First-principles data

chalcopyrite BeSiAs2 by DFT-PBEsol (remark: doubtful) → electron effective mass 0.31 m_0
Pt4Na7Sb in R3 by DFT-PBEsol → mean atomic volume 25.6 A^3/atom
ZnSnO2 in Pm by PBE+D3(BJ) → formation energy from the elements -1.23 eV per atom
MgZnSe2 in P-4m2, +1% biaxial strain in the (100) plane, other dimensions held by HSE06@PBE → calculated smallest direct gap 2.532 eV
Na3Ag3O2I2 in P-4m2, #115, -2% biaxial strain in the (001) plane by DFT-PBEsol → calculated band gap 0.46 eV
SnSi3C4 in P-43m, -1% biaxial strain in the (111) plane by GW (G0W0@PBE) → calculated band gap 2.41 eV
marcasite-type RuAs2 in Pnnm, #58, -0.75% uniaxial strain along [010] by PBE+SOC (remark: doubtful) → reciprocal of the direction-averaged inverse hole effective mass 0.185 m_0
Cs2LiInCl6 in R-3m, #166, +0.8% biaxial strain in the (0001) plane by DFT-PBEsol → mean atomic volume 27.7 A^3/atom; vs lab value: unstrained Cs2LiInCl6 (R-3m): volume 28.02 Å³/atom (diffraction)
B2NSb in P3m1, #156 by DFT (LDA) → N(E) within ~0.2 eV of EF 0.228 states/eV per atom, Fermi-surface average of vF 4.192 10⁵ m/s
Cu2O in Pn-3m, #224 by PBE+U → mean atomic volume 13.6 A^3/atom; vs lab value: volume 12.97 Å³/atom (diffraction)
SnGeSb4Te8, 2D form by HSE06@PBE (remark: doubtful) → conduction band minimum below the vacuum level 4.72 eV
WS2, 2D form by revPBE → ionization potential 5.64 eV
PbPdO2 in Imma, #74 by PET-OMat-S (machine-learned potential) → mean atomic volume 15.8 A^3/atom; vs lab value: volume 15.05 Å³/atom (diffraction)
Sc5AlN6 in C2/m, #12 by PET-MAD-S 1.6+D3(BJ) (machine-learned potential) → Voigt–Reuss–Hill shear modulus 170.6 GPa, modulus of elasticity (Hill average) 403.7 GPa, Voigt-Reuss-Hill Poisson ratio ν_VRH 0.183, polycrystalline P-wave velocity 10.04 km/s, polycrystalline shear wave velocity 6.255 km/s, θD from the mean sound velocity 932.6 K
Pd2TeSe3 in Pc by rev-vdW-DF2 → N(E) within ~0.4 eV of EF 0.581 states/eV per atom
V4CN3 in Cmmm, #65 by MACE-MPA-0 (machine-learned potential) → mean atomic volume 8.7 A^3/atom
zinc-blende SiGe in F-43m by GFN1-xTB (tight binding) → total energy with respect to the I-4m2 structure -420.6 meV/atom
ZrHfCN in R3m, #160, on the lattice of TiHfCN by DFT-PBEsol → calculated band gap 0.00 eV
Co2NiCu in Pmm2, #25, -3.6% biaxial strain in the (001) plane by DFT-PBEsol → mean atomic volume 10.2 A^3/atom
NbWMoNi in F-43m, #216 by LAK → N(E) within ~0.2 eV of EF 1.095 states/eV per atom, Fermi-surface average of vF 2.858 10⁵ m/s
TiSi2N4 in I-42d, #122, on the lattice of GeSi2N4 by mBJ → calculated band gap 2.87 eV
CuMnAs in Pmm2, #25 by DFT-PBE → N(E) within ~0.2 eV of EF 0.630 states/eV per atom, spin polarization ratio near the Fermi energy 11.08 %, highest spin moment of any atom 3.129 μ_B; vs lab value: CuMnAs (Pnma): ordered moment 4.3 μB (for Mn, give or take 0.2, at 6 K, by neutron diffraction, on a single crystal of Cu₀.₉₈Mn₀.₉₆As)
SnSi in Pmma, #51 by PET-OMAD-S (machine-learned potential) → min. optical phonon freq. at Γ (imag. as negative) 59.58 cm^-1
In2NP in P3m1, +3% shear strain between [1-100] and [0001] by PET-MAD-S 1.6 (machine-learned potential) → E_strained − E_unstrained 1.419 meV/atom, σ_shear 0.786 GPa